Simulation summary

Pd₅C₃Bi (space group P312, trigonal) was studied in DFT (r2SCAN), where its magnetic moment equals 0.00 μ_B/atom.

ZnScNb2N5 (space group P2/m) was studied in r2SCAN+rVV10, where its calculated energy band gap equals 1.48 eV.

Ca₃Sn (space group Pm3̄m, cubic) was studied in DFT-PBEsol, where its bulk modulus K equals 32 GPa.

Mn₂CoBe (space group P4₂/mnm, tetragonal) was studied in DFT (r2SCAN), where its spin polarisation of the current along its most favourable direction equals 64 %, its max. AM spin splitting equals 0.59 eV, its average altermagnetic (AM) splitting of opposite-spin bands equals 0.045 eV and its energy of the lowest non-altermagnetic order relative to the lowest altermagnetic order equals 44.2 meV per magnetic atom.

Within DFT (r2SCAN), Fe₂Se₃ (space group P3̄m1, trigonal) is found to have a maximum magnetic moment on an individual atom of 3.53 μB, a magnetisation μ0M of 0.26 T and a magnitude of the spin polarisation of the Fermi-level density of states of 63 %.

HfO₂ (space group Pa3̄, cubic) was studied in hybrid DFT (HSE06), where its calculated smallest valence-to-conduction band separation at the same k-point equals 6.13 eV. In experiments on HfO2 (monoclinic, P21/c), the smallest direct gap is 5.61 eV (powder, 300 K, diffuse reflectance).

6H-SrMnO₃ was studied in r2SCAN+U, where its mean atomic volume equals 11.4 Å3/atom.

Co₃MnO₄ (space group Pmn2₁, orthorhombic) was studied in r2SCAN+U (remark: the magnetic order is undecided), where its energy of the lowest non-ferromagnetic order relative to the ferromagnetic state equals -124 meV per magnetic atom.

Mn₂ZrO₆ (space group P4₂/mnm, tetragonal) was studied in DFT (r2SCAN), where its magnetic moment equals 0.00 μ_B/atom.

Rb₃PdO₂ (space group P4₁2₁2, tetragonal) (gap: HSE06, wavelength: 589, thickness: 500) was studied in an independent-particle absorption spectrum (r2SCAN, shifted to HSE06's gap), where its calculated offset of the absorption edge above Eg equals 0.14 eV, its refractive index at 589 nm equals 1.96 and its double refraction for 589 nm light equals 0.179.

NiFe₂Se₃ (space group Pmmn, orthorhombic) was studied in r2SCAN+rVV10, where its ΔHf equals -0.35 eV atom⁻¹.

Within r2SCAN+rVV10, Co₂Au₂Se₅ (space group P2/m, monoclinic) is found to have a mean atomic volume of 21.1 Å3/atom.